| Crystal | Symmetry | System | measured | Method | Remark | Result |
|---|---|---|---|---|---|---|
| scheelite-type HfSiO4 | I41/a | (001) surface, 10.5 Å film | - | RPBE | doubtful: it includes the strain energy of another functional's geometry | γ$_{surf}$ 0.78 J/m^2 |
| B2 HfCo | Pm-3m | (110) surface, 8.9 Å film | - | PBE | - | γ$_{surf}$ 1.68 J/m^2 |
| Pb$_4$SSe$_3$ | #123 | (1 1 0) facet, 9.1 Å thick film | - | r2SCAN+rVV10 | - | computed minimum direct band gap 0.927 eV |
| PdPtSbSn | #156 | (11-20) facet, 8.2 Å thick film | - | PBE | doubtful: it includes the strain energy of another functional's geometry | γ$_{surf}$ 0.86 J/m^2 |
| NiFe | - | (001)-oriented film, ~9 Å thick ({10-10} of the parent hexagonal lattice) | - | PBEsol | - | a-axis length 2.477 angstrom; unit-cell edge length b 4.068 angstrom; average nearest-neighbor distance 2.427 angstrom; vertical distance between the top and bottom atoms 6.898 angstrom |
| 4H-ZnS | - | Cu$_{\mathrm{Zn}}$ center (site 2 of 2), +1.6% (0001) epitaxial strain, dopant fraction 1/16 | - | MACE-MPA-0 (machine-learned potential) | - | ΔE$_{sub}$ 1.47 eV |
| Sc4In3N7 | Cm | - | - | PBEsol | - | a-axis length 5.595 angstrom; unit-cell edge length b 3.230 angstrom; c lattice constant 18.34 angstrom |
| alpha-SnSe | - | - | band gap = 0.9 eV (orthorhombic GeS type) | rev-vdW-DF2 | - | computed VBM–CBM gap 0.53 eV |
| Ti12In2GaSn | P-6m2 | - | - | PW91 | doubtful: it includes the strain energy of another functional's geometry | E$_f$ -0.20 eV atom⁻¹ |
| YHfZrTi | #8 | - | - | PBE | - | average volume per atom 23.6 Å³ per atom |
| GaAlN$_2$ | #156 | neutral Al$_{\mathrm{Ga}}$ center (site 2 of 3), 48-site supercell | - | HSE06@PBE | - | computed widest gap in the density of states around E$_F$ 3.808 eV; computed E$_{gap}$ (HOMO-LUMO) 3.808 eV |
| Mg$_2$HfZrTi$_2$O$_{10}$ | #8 | - | - | MACE-MPA-0+D3(BJ) (machine-learned potential) | - | polycrystalline transverse sound velocity 3.654 km/s; Debye temperature derived from elastic moduli 523.9 K |
| MgZn3S2Se2 | P3m1 | (11-20) surface, 10.0 Å film | - | r2SCAN+D3(BJ)-ATM | - | computed minimum direct band gap 2.690 eV |
| YPtBi | #160 | neutral Pt$_{\mathrm{Y}}$ center, -1.5% biaxial (111) strain, 24-atom supercell, elemental reference states | - | MACE-MPA-0 (machine-learned potential) | - | formation energy E$_f$ 3.63 eV |
| Sc$_2$InN$_3$ | #71 | - | - | PBEsol | - | computed VBM–CBM gap 1.07 eV |
| PtCoFe$_6$ | #166 | neutral V$_{\mathrm{Pt}}$ center, 32-site supercell | - | PBEsol | - | mean density of states in a window of roughly ±0.4 eV centred on E$_F$ 0.780 states/eV per atom; spin polarization near E$_F$ -23.00 %; total magnetization of the cell 70.89 μB; maximum local spin moment 2.774 μB |